First-principles data

| compound | space group | system | method | remark | result | measured |
|---|---|---|---|---|---|---|
| trigonal Au$_{2}$CaSe$_{2}$ | P$\bar{3}$m1, trigonal | on the lattice of CaAg2Se2 | r2SCAN | - | mean distance to the nearest neighbour 2.753 Å; mean distance from the Au site to its 7 nearest neighbours 2.824 Å | - |
| tetragonal Sn$_{2}$YAg | P4/mmm, tetragonal | - | r2SCAN-L | doubtful | mean Fermi velocity 6.298 10⁵ m/s | - |
| orthorhombic WNb$_{2}$CN$_{2}$ | Amm2, orthorhombic | - | HSE06 | - | density of states within about 0.2 eV of the Fermi level 0.084 states/eV per atom; shear modulus (Hill average) 257.3 GPa; Young's modulus (Hill average) 624.4 GPa; Poisson's ratio (Hill average) 0.213; longitudinal speed of sound in a polycrystal 8.127 km/s; transverse speed of sound in a polycrystal 4.906 km/s | - |
| Y2S2Te | P-3m1 | - | PBEsol | - | elastic Debye temperature 258.9 K | - |
| hexagonal AuBaAs | P$\bar{6}$m2, hexagonal | - | HSE06 | - | lowest optical phonon at the zone centre (negative if imaginary) 73.69 cm⁻¹ | - |
| tetragonal La$_{3}$O$_{4}$At | P4/mmm, tetragonal | - | PBEsol | - | static permittivity 17.7 | - |
| trigonal Al$_{2}$Mg$_{2}$Te$_{4}$Se | P$\bar{3}$m1, trigonal | +0.5% uniaxial strain along [1-100] | r2SCAN+D3(BJ) | without LO-TO splitting | top optical phonon 417 cm⁻¹ | - |
| tetragonal TiScSi | P4/nmm, tetragonal | - | PBEsol+DMFT | - | theoretical band gap 0.00 eV | - |
| Y2Ru2GeSi | P4mm | at 4 GPa | CHGNet 0.3.0 (machine-learned potential) | without LO-TO splitting | top optical phonon 241 cm⁻¹ | - |
| body-centered tetragonal indium | - | -2% uniaxial strain along [001] | BLYP | - | volume 31.7 Å³ per atom | unstrained In (I4/mmm): volume 25.49 Å³/atom (diffraction) |
| hexagonal yttrium oxysulphide | P6$_{3}$/mmc, hexagonal | - | HSE06 | - | theoretical smallest direct gap 4.146 eV | - |
| tetragonal CoMnS$_{2}$ | P$\bar{4}$m2, tetragonal | - | LDA | - | volume 15.4 Å³ per atom | - |
| CuGaSiSe4 | I-4 | - | HISS | - | theoretical band gap 3.11 eV | - |
| monoclinic TiTeSe$_{4}$ | C2/m, monoclinic | - | r2SCAN+D3(BJ) | - | energy of formation -0.63 eV per atom | - |
| Al3BiSb2O6 | C2/m | - | r2SCAN | - | bulk modulus 155 GPa | - |
| FeC2N2S2 | P-1 | - | r2SCAN+rVV10 | doubtful: the cell isn't fully relaxed | energy of formation 0.08 eV per atom | - |
| cubic Zn$_{2}$YCa | Fm$\bar{3}$m, cubic | - | PBEsol | - | density of states within about 0.2 eV of the Fermi level 0.647 states/eV per atom; mean Fermi velocity 4.753 10⁵ m/s; Drude plasma energy (mean over directions) 4.777 eV; resistivity times mean free path, ρλ (mean over directions) 11.98 10⁻¹⁶ Ω m² | - |
| tetragonal CoNiTa$_{4}$ | I422, tetragonal | +0.5% uniaxial strain along [001] | PBEsol+DMFT | - | largest lasting moment of a d shell in the paramagnet 0.073 μB; largest instantaneous moment of a d shell 1.442 μB; mass enhancement of the quasiparticles 1.056 | - |
| orthorhombic Bi$_{2}$Sr$_{2}$S$_{7}$ | Imma, orthorhombic | - | HSE06 | - | theoretical band gap 0.00 eV | - |
| cubic AlMn$_{3}$ | Fm$\bar{3}$m, cubic | - | PBEsol | not the ground state | net moment 0.46 μB per atom | - |
| tetragonal tin carbide | P4$_{2}$/mnm, tetragonal | +0.5% uniaxial strain along [001] | PBEsol | - | energy relative to the unstrained cell 0.313 meV/atom; uniaxial stress, positive in tension 1.198 GPa | - |
| CdZnTe2 | R3m | - | evGW0@PBEsol | - | theoretical band gap 1.66 eV | - |
| cubic InLuLiCa | F$\bar{4}$3m, cubic | - | PBEsol | - | volume 25.2 Å³ per atom | - |
| tetragonal Cr$_{2}$Ba$_{3}$S$_{6}$ | I4/mmm, tetragonal | - | PET-OMat-S (machine-learned potential) | - | bulk modulus 50 GPa | - |